DFT results

Within GGA-PBEsol, Cd9InSb2 in P-3m1 (remark: without LO-TO splitting) is found to have a top optical phonon of 152 cm-1.

Within r2SCAN meta-GGA, TiO2-II in Pbcn (+3.6% shear strain between [001] and [100]) is found to have a static permittivity of 67.9. In experiments on unstrained TiO2 (rutile, P42/mnm), the static permittivity is 173 (single crystal, along the principal crystal axis).

Within r2SCAN meta-GGA, MgZnSe2 in R3m (-1.5% (0001) biaxial strain) is found to have an energy relative to the unstrained cell of 3.891 meV/atom and a mean in-plane stress, positive in tension of -1.677 GPa.

Within GGA-PBEsol, zirconium(IV) sulfide (ZrS2) in P21/m is found to have a volume of 19.6 Å³/atom.

Within r2SCAN meta-GGA, hafnium titanate (HfTiO4) in P2/c is found to have a mean distance from the Ti site to its 6 nearest neighbours of 1.972 Å.

ZrCr2Mn in F-43m was studied in HSE06 hybrid DFT, where its lowest optical phonon at the zone centre (negative if imaginary) equals 227.4 cm⁻¹.

Within r2SCAN meta-GGA, disodium oxide (Na2O) in P42/mnm is found to have a calculated band gap of 1.56 eV.

Within HSEsol, BaSrCuGa in R3m is found to have a density of states within about 0.2 eV of the Fermi level of 0.639 states/eV per atom and a mean Fermi velocity of 2.968 10⁵ m/s.

Within HSE06 hybrid DFT, NiCo2SiGe in P-6m2 (pressurized to 12 GPa) is found to have a density of states within about 0.2 eV of the Fermi level of 0.391 states/eV per atom.

Within r2SCAN meta-GGA, Ga2AlBP4 in P3m1 (+3% biaxial (10-10) strain at constant perpendicular cell length) is found to have a calculated band gap of 0.79 eV.

Within r2SCAN+SOC, In2Al3Sb5 in R-3m (remark: doubtful: it includes the strain energy of another functional's geometry) is found to have an energy of formation of 0.00 eV/atom.

Within PET-MAD-S 1.6 (machine-learned potential), AgSbSn2 in P4/mmm (remark: doubtful: it relaxed to a cell whose proportions differ from the given one's by over 8%; without LO-TO splitting) is found to have a top optical phonon of 104 cm-1.

Ta in Im-3m (+2.4% uniaxial strain along [111], other dimensions held) was studied in HISS+SOC, where its calculated band gap equals 0.00 eV. In the lab, unstrained Ta (Im-3m) shows a band gap of 0 eV (a metal, no gap).

Within GGA-PBEsol, CdZn5S3Se3 in P3m1 is found to have a lowest optical phonon at the zone centre (negative if imaginary) of 31.29 cm⁻¹.

BaSrTe2 in R3m was studied in r2SCAN meta-GGA, where its mean electron mass equals 0.52 m_e.

Within HSE06 hybrid DFT, double perovskite Cs2AgScBr6 is found to have a calculated smallest direct gap of 4.339 eV.

Ti6BSb2 in P-62m was studied in MACE-MPA-0 (machine-learned potential), where its volume equals 16.7 Å³/atom.

PbBr3 in C2/m was studied in rev-vdW-DF2, where its volume equals 34.8 Å³/atom.

Within DFT-LDA, Ru2CuAl3 in P4/mmm is found to have a lowest optical phonon at the zone centre (negative if imaginary) of 121.7 cm⁻¹.

HfTi2O in Cmmm was studied in PET-OMAD-S (machine-learned potential) (remark: without LO-TO splitting), where its top optical phonon equals 534 cm-1.

Within SCAN, HfSnS2Te2 in P3m1 (+3% uniaxial strain along [11-20], other dimensions held) is found to have a density of states within about 0.2 eV of the Fermi level of 0.174 states/eV per atom.

NbReS3Se in P3m1 was studied in rVV10 (remark: without LO-TO splitting), where its top optical phonon equals 384 cm-1.

Within BEEF-vdW, AuGeP in R3m is found to have a hole mass (harmonic mean over directions) of 0.211 m_e, a shear modulus (Hill average) of 31.94 GPa, a Young's modulus (Hill average) of 82.09 GPa, an elastic constant C11 of 99.06 GPa and an elastic constant C12 of 21.33 GPa.

h-BN in P63/mmc (+0.75% uniaxial strain along [1-100]) was studied in r2SCAN+rVV10 (remark: doubtful), where its mean lattice thermal conductivity at 300 K equals 260.4 W/(m K), its lattice thermal conductivity across the c axis at 300 K equals 387.2 W/(m K), its lattice thermal conductivity along the c axis at 300 K equals 6.718 W/(m K) and its mean lattice thermal conductivity at 300 K with a single isotope of each element equals 319.7 W/(m K). In experiments on unstrained BN (P63/mmc), the thermal conductivity is 420 W/(m K) (in the basal plane, 295 K, time-domain thermoreflectance) and the thermal conductivity is 4.8 W/(m K) (along c, 295 K, time-domain thermoreflectance). In experiments on unstrained BN (hexagonal, P63/mmc), the thermal conductivity is 25.1 W/(m K) (ceramic, hot-pressed, density 2.0 g/cm3).

Mn2InGe in I4mm was studied in PET-OMat-S (machine-learned potential), where its elastic constant C44 equals 59.68 GPa, its Poisson's ratio (Hill average) equals 0.203, its longitudinal speed of sound in a polycrystal equals 4.276 km/s, its transverse speed of sound in a polycrystal equals 2.611 km/s and its elastic Debye temperature equals 344.8 K.

Mo7Ir in Pm-3 was studied in PET-MAD-S 1.6 (machine-learned potential) (remark: without LO-TO splitting), where its top optical phonon equals 256 cm-1.

Within GGA-PBEsol, Mg3Be2CdTe6 in Cm is found to have a longitudinal speed of sound in a polycrystal of 3.768 km/s, a transverse speed of sound in a polycrystal of 1.913 km/s and an elastic Debye temperature of 207.1 K.

Within r2SCAN meta-GGA, SrZnB2O5 in C2 is found to have a calculated band gap of 4.26 eV.

HfWZr2C4 in Pmmm was studied in PET-OMat-S (machine-learned potential), where its energy of formation equals -0.69 eV/atom.

Within GGA-PBEsol, RbLi2InBrCl5 in P1 is found to have a volume of 27.9 Å³/atom.

BeCdGe2As4 in I-4 (under uniaxial strain of +1% in the [001] direction) was studied in HSE06 hybrid DFT, where its calculated band gap equals 0.99 eV.

LiSc2TaO6 in R3 (+1.5% (0001) biaxial strain) was studied in optPBE-vdW, where its calculated band gap equals 4.06 eV.